Simulation summary

Crystal & Symmetry & Case & Theory & Result & observed \\
\hline
langasite-type Ba$_3$Ga$_3$Si$_2$NbO$_{14}$ & - & - & DFT-PBEsol & lattice constant a 8.506 Å; lattice constant c 5.182 Å; density 5.085 g/cm³; mean distance to the nearest neighbour 1.857 Å & a = 8.511, c = 5.194 Å (single crystal, 296 K, single-crystal X-ray diffraction) \\
L11 PtPd & R-3m & - & DFT (r2SCAN) & lattice constant a 2.766 Å; lattice constant c 13.68 Å; density 16.57 g/cm³; mean distance to the nearest neighbour 2.766 Å & - \\
NbMoTiVSi$_4$ & Pmm2 & under biaxial strain of +1.2% in the (010) plane & DFT-PBEsol & lattice constant a 3.122 Å; lattice constant b 7.767 Å; lattice constant c 4.811 Å; density 5.693 g/cm³; mean distance to the nearest neighbour 2.552 Å; shortest distance from Si to its first shell of neighbours 2.509 Å & - \\
Ba$_2$RuVO$_6$ (barium ruthenium vanadium oxide) & P4/mmm & uniaxial strain ∥ [110]: +2% & DFT-PBE & lattice constant a 4.072 Å; lattice constant c 7.848 Å; density 6.672 g/cm³; mean distance to the nearest neighbour 2.143 Å; shortest distance from V to its first shell of neighbours 1.867 Å; longest distance from V to its first shell of neighbours 2.036 Å & - \\
ordered Ga$_{0.5}$Al$_{0.5}$N & P3m1 & under biaxial strain of +1.6% in the (0001) plane & DFT-PBEsol & lattice constant a 3.197 Å; lattice constant c 10.10 Å; density 4.635 g/cm³; mean distance to the nearest neighbour 1.923 Å; shortest distance from Al to its first shell of neighbours 1.901 Å; longest distance from Al to its first shell of neighbours 1.929 Å & - \\
Cs$_2$SrV$_4$O$_{12}$ (cesium strontium vanadium oxide) & P4/mmm & uniaxial strain ∥ [001]: -3% & DFT (r2SCAN) & lattice constant a 7.992 Å; lattice constant c 5.460 Å; density 3.567 g/cm³; mean distance to the nearest neighbour 1.892 Å; shortest distance from Sr to its first shell of neighbours 2.601 Å; longest distance from Sr to its first shell of neighbours 2.601 Å & unstrained Cs2SrV4O12 (P4/mmm): a = 7.916, c = 5.58 Å (diffraction) \\
TiVCSi & R3m & at 6 gigapascals & DFT-PBE & lattice constant a 2.940 Å; lattice constant c 19.14 Å; density 4.828 g/cm³; mean distance to the nearest neighbour 2.180 Å; mean distance from the V site to its 3 nearest neighbours 2.019 Å & - \\
Li$_3$VRuO$_5$ (lithium vanadium ruthenium oxide) & P$\bar{1}$ & - & PBE+U & lattice constant a 5.242 Å; lattice constant b 5.967 Å; lattice constant c 6.587 Å & - \\